Calculated properties

- CCaN2 (P6_3/mmc, No. 194): DFT-PBEsol mean electron effective mass 0.60 m_e
- full-Heusler AlCo2Mn, (001) plane strained biaxially by -1.5%: DFT-PBEsol density of states within about 0.2 eV of the Fermi level 0.525 states/eV per atom, mean Fermi velocity 1.537 10⁵ m/s, spin polarisation near the Fermi level 85.66 %, largest spin moment on one atom 2.580 μB, magnetocrystalline anisotropy (positive for an easy axis) 0.029 meV/atom, magnetocrystalline anisotropy per volume (positive for an easy axis) 0.423 MJ/m³
- AlKO6PbSn (R3, No. 146): DFT (LDA) formation energy -2.05 eV/atom
- H5Na2Sc (P4/mmm, No. 123): PET-OMAD-S (machine-learned potential) formation energy -0.11 eV/atom
- C22H12S2 (P2_1, No. 4): evGW0@r²SCAN computed smallest direct gap 3.260 eV
- hexagonal Be3N2, +3% biaxial (0001) strain at constant perpendicular cell length: rSCAN hole mass (harmonic mean over directions) 0.751 m_e, energy relative to the unstrained cell 21.51 meV/atom, mean in-plane stress, positive in tension 16.29 GPa
- PdAu2CuIn2 (P3m1): DFT (LDA) (remark: doubtful: it includes the strain energy of another functional's geometry) formation energy -0.19 eV/atom
- BeMnS2 (I-42d): DFT-PBEsol volume 16.6 Å³/atom
- CuIr2LiO6 (R3, No. 146): MACE-MPA-0 (machine-learned potential) formation energy -0.99 eV/atom
- Cd2Pb3SnTe6 (P3m1, No. 156): hybrid DFT (HSE06) (remark: doubtful: it includes the strain energy of another functional's geometry) formation energy -0.40 eV/atom
- H11Na2O8P (Pmn2_1, No. 31), +3% axial strain in the [100] direction: rVV10 volume 9.7 Å³/atom; vs measured: unstrained H11Na2O8P (Pmn21): volume = 9.40 Å³/atom (diffraction)
- UPtAs2 (P4/nmm): PET-OMat-S (machine-learned potential) formation energy -0.63 eV/atom
- NaFeSb2O6 (R3): hybrid DFT (HSE06) (remark: not the ground state) formation energy -1.51 eV/atom
- S6SnTiZr (R3, No. 146): r²SCAN+D3(BJ) volume 21.8 Å³/atom
- Al4In3P4Sb3 (R3m, No. 160): MACE-MPA-0 (machine-learned potential) formation energy -0.22 eV/atom
- AlO3Sc (R-3c, No. 167): hybrid DFT (HSE06) computed band gap 5.80 eV